DFT results

formula, symmetry, system, functional, remark, result, experimental value
Ti₂HfCN₂, P3m1, ε_biax = -1% in the (0001) plane, TPSS, -, electronic density of states near the Fermi level (within about 0.2 eV) 0.363 states/eV per atom, -
CeAlSn, I4₁md, -, vdW-DF-cx, -, electronic density of states near the Fermi level (within about 0.2 eV) 2.324 states/eV per atom; spin polarisation in the vicinity of the Fermi level 83.50 %; maximum atom-resolved spin moment 0.866 μ_B, -
Ni₂GeSi, P2₁, ε_biax = +1% in the (001) plane, RPBE, -, electronic density of states near the Fermi level (within about 0.2 eV) 0.361 states/eV per atom, -
ZrSe₂, Fm3̄m, -, RPBE, doubtful, electronic density of states near the Fermi level (within about 0.2 eV) 0.414 states/eV per atom, -
CoNi₂Cu₂, I4/mmm, -, vdW-DF-C09, -, electronic density of states near the Fermi level (within about 0.2 eV) 1.335 states/eV per atom; spin polarisation in the vicinity of the Fermi level -67.44 %; maximum atom-resolved spin moment 1.619 μ_B, -
Hf₂TiMoSi₄, Pmmm, at 16 gigapascals, PW91, -, electronic density of states near the Fermi level (within about 0.2 eV) 0.572 states/eV per atom, -
Ru₂NbN₂, R3m, lattice fixed to that of Hf₂NbN₂, r2SCAN meta-GGA, -, electronic density of states near the Fermi level (within about 0.2 eV) 0.745 states/eV per atom, -
Ta2NbC3, I4/mmm, +3% shear strain between [100] and [001], DFT-LDA, -, electronic density of states near the Fermi level (within about 0.2 eV) 0.289 states/eV per atom, -
Ca₃Zr₃Sn₂C₂, P4̄m2, ε_biax = -0.5% in the (100) plane, PW91, -, electronic density of states near the Fermi level (within about 0.2 eV) 0.504 states/eV per atom, -
In₂NAs, R3m, ε_biax = -3% in the (0001) plane, GGA-PBE, -, electronic density of states near the Fermi level (within about 0.2 eV) 0.219 states/eV per atom; E_strained − E_unstrained 16.48 meV/atom; half-trace of the in-plane stress tensor (compression negative) -4.047 GPa, -
WZrRuN₃, P6̄, -, GGA-PBE, -, electronic density of states near the Fermi level (within about 0.2 eV) 0.709 states/eV per atom, -
BaCoSO, Cmcm, ε_biax = -2% in the (100) plane, WC, -, electronic density of states near the Fermi level (within about 0.2 eV) 0.557 states/eV per atom; spin polarisation in the vicinity of the Fermi level -74.96 %; maximum atom-resolved spin moment 2.363 μ_B, "unstrained BaCoSO (orthorhombic, BaZnSO type, Cmcm): ordered moment = 3.017 μB (single crystal, for Co, 100 K, neutron Laue diffraction refinement)"
ZrPdSe₄, P2/m, uniaxially strained by +2.4% along [001], rev-vdW-DF2, -, electronic density of states near the Fermi level (within about 0.2 eV) 0.287 states/eV per atom; E_strained − E_unstrained 1.860 meV/atom; uniaxial stress σ (positive in tension) 1.208 GPa, -
CoNi2Si6, I4/mmm, "+1% biaxial strain in the (110) plane, other dimensions held", r2SCAN meta-GGA, -, electronic density of states near the Fermi level (within about 0.2 eV) 0.147 states/eV per atom, -
Cu₃In, Pm3̄m, lattice fixed to that of Ag₃In, WC+SOC, -, electronic density of states near the Fermi level (within about 0.2 eV) 0.355 states/eV per atom; ⟨vF⟩ 10.54 10⁵ m/s, -
CrMnTe₂, P3̄m1, -, GGA-PBE, -, electronic density of states near the Fermi level (within about 0.2 eV) 0.600 states/eV per atom; ⟨vF⟩ 3.194 10⁵ m/s; spin polarisation in the vicinity of the Fermi level -1.92 %; maximum atom-resolved spin moment 3.615 μ_B, -
rock-salt TiN, -, -, GGA-PBE, -, electronic density of states near the Fermi level (within about 0.2 eV) 0.423 states/eV per atom; ⟨vF⟩ 7.048 10⁵ m/s, -
SiAl₂, P3̄m1, lattice fixed to that of GaAl₂, DFT-LDA, -, electronic density of states near the Fermi level (within about 0.2 eV) 0.434 states/eV per atom, -
Fe₂PtNi, Cmmm, -, DFT-LDA, -, electronic density of states near the Fermi level (within about 0.2 eV) 0.701 states/eV per atom; ⟨vF⟩ 3.775 10⁵ m/s; spin polarisation in the vicinity of the Fermi level -24.07 %; maximum atom-resolved spin moment 2.563 μ_B, -
CuMnSe2, R-3m, -, LAK, -, electronic density of states near the Fermi level (within about 0.2 eV) 0.270 states/eV per atom; ⟨vF⟩ 6.705 10⁵ m/s; spin polarisation in the vicinity of the Fermi level 98.68 %; maximum atom-resolved spin moment 4.203 μ_B, -
BaAl₂SnO₆, P4/mmm, at 8 gigapascals, GGA-PBEsol, doubtful, electronic density of states near the Fermi level (within about 0.2 eV) 0.128 states/eV per atom, -
Ti₂CSi, Pmmn, -, r2SCAN meta-GGA, -, electronic density of states near the Fermi level (within about 0.2 eV) 0.348 states/eV per atom, -
GaTa, Cmmm, +1.5% uniaxial strain along [010], rSCAN, -, electronic density of states near the Fermi level (within about 0.2 eV) 0.388 states/eV per atom; ⟨vF⟩ 5.836 10⁵ m/s; E_strained − E_unstrained 1.832 meV/atom; uniaxial stress σ (positive in tension) 2.288 GPa, -
hcp Al, P6₃/mmc, ε_biax = -0.5% in the (0001) plane, GGA-PBEsol, -, electronic density of states near the Fermi level (within about 0.2 eV) 0.422 states/eV per atom; ⟨vF⟩ 14.69 10⁵ m/s, -
PdNi₃, Cmmm, -, PW91, -, electronic density of states near the Fermi level (within about 0.2 eV) 1.672 states/eV per atom; spin polarisation in the vicinity of the Fermi level -80.95 %; maximum atom-resolved spin moment 0.738 μ_B, -
MoSi2-type AlAu2, I4/mmm, -, GGA-PBE, -, electronic density of states near the Fermi level (within about 0.2 eV) 0.254 states/eV per atom; ⟨vF⟩ 11.75 10⁵ m/s, -
RuCoNiSi6, P3m1, +1.8% shear strain between [1-100] and [11-20], revPBE, -, electronic density of states near the Fermi level (within about 0.2 eV) 0.375 states/eV per atom, -
Cu₂In₂SnSb, P4̄m2, -, GGA-PBEsol, -, electronic density of states near the Fermi level (within about 0.2 eV) 0.334 states/eV per atom, -
KNa₃In₂Al₂, P4̄m2, uniaxially strained by -0.5% along [110], PBE+D3, -, electronic density of states near the Fermi level (within about 0.2 eV) 0.197 states/eV per atom, -
Mn₄GaAlB₄, C2/m, ε_biax = +1% in the (010) plane, GGA-PBEsol, -, electronic density of states near the Fermi level (within about 0.2 eV) 0.585 states/eV per atom; spin polarisation in the vicinity of the Fermi level 25.54 %; maximum atom-resolved spin moment 0.477 μ_B, -
Ga₂PBi, R3m, "uniaxial ε_[0001] = -3%, ε⊥ = 0", GGA-PBE, -, electronic density of states near the Fermi level (within about 0.2 eV) 0.142 states/eV per atom; E_strained − E_unstrained 7.806 meV/atom; uniaxial stress σ (positive in tension) -3.062 GPa, -
FeNiS₄, P2/m, "uniaxial ε_[100] = +1%, ε⊥ = 0", GGA-PBE, -, electronic density of states near the Fermi level (within about 0.2 eV) 0.553 states/eV per atom, -